{"formula": "beta′-MoO3", "xc": "rev-vdW-DF2", "length of lattice vector a [Å]": 7.304, "lattice parameter b [Å]": 7.475, "unit-cell edge length c [Å]": 10.45, "mass per unit volume [g/cm³]": 4.557, "nearest-neighbor distance averaged over all atoms [Å]": 1.768, "β (conventional cell) [°]": 132.7, "observed": "a = 7.425 Å (neutron powder diffraction, on the paper's own axes); MoO3 (orthorhombic, Pnma): density 4.71 g/cm³"}
{"formula": "CoFe", "sg": "Cm", "case": "+1.6% uniaxial strain along [100]", "xc": "DFT-PBEsol", "length of lattice vector a [Å]": 8.993, "lattice parameter b [Å]": 2.768, "unit-cell edge length c [Å]": 5.567, "mass per unit volume [g/cm³]": 8.694, "nearest-neighbor distance averaged over all atoms [Å]": 2.409, "minimum first-shell coordination distance d_min of Fe [Å]": 2.404, "observed": "unstrained CoFe (phase not stated): density 8.3 g/cm³ (Permendur, nominal 50% Co)"}
{"formula": "CSn", "sg": "No. 186", "case": "external pressure of 12 GPa", "xc": "DFT-PBEsol", "length of lattice vector a [Å]": 3.469, "unit-cell edge length c [Å]": 11.34, "mass per unit volume [g/cm³]": 7.346, "nearest-neighbor distance averaged over all atoms [Å]": 2.124, "minimum first-shell coordination distance d_min of C [Å]": 2.123, "maximum first-shell C–neighbour separation r_max [Å]": 2.130}
{"formula": "KFeCl3", "sg": "Pnma", "xc": "DFT-PBEsol", "length of lattice vector a [Å]": 8.587, "lattice parameter b [Å]": 3.660, "unit-cell edge length c [Å]": 14.19, "mass per unit volume [g/cm³]": 2.999, "nearest-neighbor distance averaged over all atoms [Å]": 2.549, "minimum first-shell coordination distance d_min of K [Å]": 3.118, "observed": "a = 8.712, b = 3.845, c = 14.15 Å (diffraction, on the paper's own axes)"}
{"formula": "Fe6Ge3LuSi3", "sg": "No. 187", "case": "[0001] axis strained uniaxially by +2.4%", "xc": "DFT-PBEsol", "length of lattice vector a [Å]": 4.914, "unit-cell edge length c [Å]": 7.992, "mass per unit volume [g/cm³]": 8.069, "nearest-neighbor distance averaged over all atoms [Å]": 2.465, "minimum first-shell coordination distance d_min of Lu [Å]": 2.755, "maximum first-shell Lu–neighbour separation r_max [Å]": 3.147}
{"formula": "C2Hf3", "sg": "No. 194", "case": "external pressure of 8 GPa", "xc": "DFT-PBEsol", "length of lattice vector a [Å]": 3.212, "unit-cell edge length c [Å]": 15.96, "mass per unit volume [g/cm³]": 13.03, "nearest-neighbor distance averaged over all atoms [Å]": 2.210, "mean first-shell distance at the Hf site [Å]": 2.245}
{"formula": "F2Hg", "sg": "No. 225", "case": "external pressure of 5 GPa", "xc": "DFT-PBEsol", "length of lattice vector a [Å]": 5.468, "mass per unit volume [g/cm³]": 9.692, "nearest-neighbor distance averaged over all atoms [Å]": 2.368, "minimum first-shell coordination distance d_min of F [Å]": 2.368, "maximum first-shell F–neighbour separation r_max [Å]": 2.368, "volume change [%]": -4.270, "observed": "F2Hg (fluorite, Fm-3m) at ambient pressure: a = 5.537 Å (298 K)"}
{"formula": "RhCo11", "sg": "Pmm2", "case": "at 5 GPa", "xc": "DFT-PBEsol", "length of lattice vector a [Å]": 2.478, "lattice parameter b [Å]": 11.90, "unit-cell edge length c [Å]": 4.262, "mass per unit volume [g/cm³]": 9.929, "nearest-neighbor distance averaged over all atoms [Å]": 2.414, "minimum first-shell coordination distance d_min of Co [Å]": 2.395}
{"formula": "C2SiZr", "sg": "No. 160", "xc": "DFT-PBE", "length of lattice vector a [Å]": 3.314, "unit-cell edge length c [Å]": 16.98, "mass per unit volume [g/cm³]": 4.419, "nearest-neighbor distance averaged over all atoms [Å]": 1.983, "minimum first-shell coordination distance d_min of C [Å]": 1.904, "maximum first-shell C–neighbour separation r_max [Å]": 2.260}
{"formula": "AsCuH2O4", "sg": "No. 33", "xc": "DFT-PBE", "length of lattice vector a [Å]": 7.155, "unit-cell edge length c [Å]": 7.088, "mass per unit volume [g/cm³]": 3.271, "nearest-neighbor distance averaged over all atoms [Å]": 1.376, "minimum first-shell coordination distance d_min of O [Å]": 1.002, "maximum first-shell O–neighbour separation r_max [Å]": 1.715}
{"formula": "AlB5N4P2", "sg": "No. 8", "xc": "PBE+D3(BJ)", "length of lattice vector a [Å]": 14.47, "lattice parameter b [Å]": 2.795, "unit-cell edge length c [Å]": 9.047, "mass per unit volume [g/cm³]": 2.252, "nearest-neighbor distance averaged over all atoms [Å]": 1.569, "β (conventional cell) [°]": 126.7}
{"formula": "HfZr4O10", "sg": "I4/mmm", "xc": "DFT-PBEsol", "length of lattice vector a [Å]": 3.576, "unit-cell edge length c [Å]": 25.29, "mass per unit volume [g/cm³]": 7.222, "nearest-neighbor distance averaged over all atoms [Å]": 2.188}
{"formula": "HfMo5CN5", "sg": "P3m1", "case": "-1.5% biaxial strain in the (0001) plane", "xc": "DFT-PBE", "length of lattice vector a [Å]": 2.860, "unit-cell edge length c [Å]": 17.31, "mass per unit volume [g/cm³]": 10.03, "nearest-neighbor distance averaged over all atoms [Å]": 2.177, "minimum first-shell coordination distance d_min of Mo [Å]": 2.163, "maximum first-shell Mo–neighbour separation r_max [Å]": 2.208}
{"formula": "zinc-blende InSb", "sg": "F-43m", "case": "+1.6% uniaxial strain along [111]", "xc": "DFT-PBEsol", "length of lattice vector a [Å]": 6.542, "mass per unit volume [g/cm³]": 5.615, "nearest-neighbor distance averaged over all atoms [Å]": 2.829, "minimum first-shell coordination distance d_min of In [Å]": 2.829, "maximum first-shell In–neighbour separation r_max [Å]": 2.845, "average strain perpendicular to the loading direction [%]": -0.373, "observed": "unstrained InSb (F-43m): a = 6.47 Å (single crystal, 300 K); unstrained InSb (zincblende, F-43m): density 5780 kg/m³ (298 K)"}
{"formula": "Al3GaN6Sc2", "sg": "No. 8", "case": "-2% (100) biaxial strain", "xc": "DFT-PBE", "length of lattice vector a [Å]": 9.572, "lattice parameter b [Å]": 4.242, "unit-cell edge length c [Å]": 5.894, "mass per unit volume [g/cm³]": 4.723, "nearest-neighbor distance averaged over all atoms [Å]": 2.051, "minimum first-shell coordination distance d_min of Al [Å]": 1.990}
{"formula": "N2SiZn", "sg": "No. 156", "case": "+2.4% (0001) biaxial strain", "xc": "DFT-PBE", "length of lattice vector a [Å]": 3.146, "unit-cell edge length c [Å]": 5.219, "mass per unit volume [g/cm³]": 4.508, "nearest-neighbor distance averaged over all atoms [Å]": 1.809, "minimum first-shell coordination distance d_min of Zn [Å]": 1.976, "maximum first-shell Zn–neighbour separation r_max [Å]": 2.133}